Calculated properties

orthorhombic ordered GaP0.4Sb0.6 in Imm2
functional: DFT-PBEsol
remark: doubtful: the gap is so narrow that the bands may be crossed or inverted
computed band gap: 0.1 eV
experiment: GaP0.4Sb0.6 (alloy, zinc blende, F-43m): band gap = 1.04 eV (film, 300 K, spectroscopic ellipsometry)

alpha-PbO2-type O2Ti, (001) surface plane, 9.8 Å film
functional: DFT-HSE06
computed band gap: 4.1 eV
experiment: O2Ti (Pbcn): band gap = 3.18 eV (powder, nanostructure, valence-loss EELS and UV-VIS diffuse reflectance)

ilmenite-type LiNbO3 in R-3
functional: HSE06@PBE
computed band gap: 5.9 eV
experiment: LiNbO3 (R3c): optical gap = 3.72 eV (single crystal, nominally pure, congruent composition (Li-deficient), optical transmission edge)

alpha-cristobalite O2Si in P43212
functional: DFT-HSE06
computed band gap: 7.4 eV
experiment: O2Si (α-quartz, P3121): band gap = 8.9 eV

rocksalt SSr
functional: vdW-DF-C09
computed band gap: 2.4 eV
experiment: band gap = 4.32 eV (an indirect gap, at an unstated temperature)

hexagonal GaN, (10-10) surface plane, 8.3 Å film
functional: PBE0@PBE
computed band gap: 3.6 eV
experiment: bulk GaN (wurtzite, P63mc): band gap = 3.39 eV (298 K)

TiPtSe2Te2 in Cm, sheet, 3 layers
functional: rev-vdW-DF2
computed band gap: 0.0 eV

RuOCl2 in Immm, sheet, 3 layers
functional: PBE+D3(BJ)
computed band gap: 0.0 eV

BiRh, (10-10) surface slab, about 7 Å thick, with Zn for the outermost Bi
functional: DFT-PBEsol
computed band gap: 0.0 eV

tetragonal CdCl8Li2Na4 in I4/mmm
functional: DFT-PBE
computed band gap: 4.1 eV

rock-salt SrSe in Fm-3m, (110) surface, 8.8 Å film
functional: PBE0@PBE
computed band gap: 3.5 eV
experiment: bulk SrSe (NaCl structure, Fm-3m): band gap = 3.81 eV (2 K, indirect, X-Gamma)

monoclinic ordered Ge0.4Si0.6 in C2/m, (001) surface plane, 5.3 Å film, hydrogen-capped
functional: HSE06@PBE
computed band gap: 3.1 eV

Cd4Se3S in P-43m
functional: HSE06@PBE
computed band gap: 1.5 eV

rhombohedral BiNi2SbY2 in R3m, (11-20) surface plane, 9.1 Å film
functional: DFT-PBE
remark: doubtful: the gap is so narrow that the bands may be crossed or inverted
computed band gap: 0.1 eV

hexagonal MgTe in P63mc, (10-10) surface plane, 3.9 Å film
functional: LAK
computed band gap: 3.4 eV
experiment: bulk MgTe (phase not stated): band gap = 3.5 eV (approximate)

rhombohedral MgO2Pd in R-3m
functional: DFT (LDA)
computed band gap: 0.0 eV

orthorhombic GaLiS2 in Pmn21, (100) surface plane, 13.3 Å film
functional: HSE06@PBE
computed band gap: 3.3 eV
experiment: bulk GaLiS2 (orthorhombic Pna21): band gap = 4.15 eV (single crystal, optical absorption)

cubic FNZr in F-43m, (110) surface plane, 3.6 Å film
functional: DFT-PBE
computed band gap: 3.5 eV

trigonal ordered Hf0.5Zr0.125Ti0.375S2 in P-3m1
functional: DFT (LDA)
remark: doubtful: the gap is so narrow that the bands may be crossed or inverted
computed band gap: 0.1 eV

monoclinic AlBGa2P4 in Pm
functional: DFT-PBEsol
computed band gap: 0.6 eV

trigonal ordered Cd0.5Hg0.5S0.5Te0.5 in P3m1, (11-20) surface plane, 4.4 Å film
functional: DFT-HSE06
computed band gap: 2.7 eV

NbGa3 in Fmmm
functional: PW91
computed band gap: 0.0 eV

trigonal Al2InSb3 in P3m1, (11-20) surface plane, 6.7 Å film
functional: DFT-PBE
computed band gap: 0.2 eV

monoclinic ordered Sn0.75Si0.25O2 in P2
functional: HSE06@PBE
computed band gap: 3.6 eV